First-principles data

| Crystal | Symmetry | System | Theory | Result | measured |
|---|---|---|---|---|---|
| thallium iridate | P3121 | - | r2SCAN | volume 12 Å³ per atom | - |
| dilithium tungstate | I41/amd | - | r2SCAN | shear modulus 34 GPa; Young's modulus 90 GPa | - |
| wurtzite-derived zinc antimony nitride | - | - | HSEsol | computed least direct gap 1.62 eV; density 6.47 g/cm³; energy above competing phases 74 meV/atom | Zn2SbN3 (alloy, P63mc): band gap = 1.55 eV (film, 4.25 K, near-band-edge photoluminescence) |
| InAlO3 | C2/m | hydrogen in an interstitial position (H_i) | the study of a defect (r2SCAN, against HSE06's band edges) | defect's formation energy in mid-gap, under the growth that favours it -0.16 eV | - |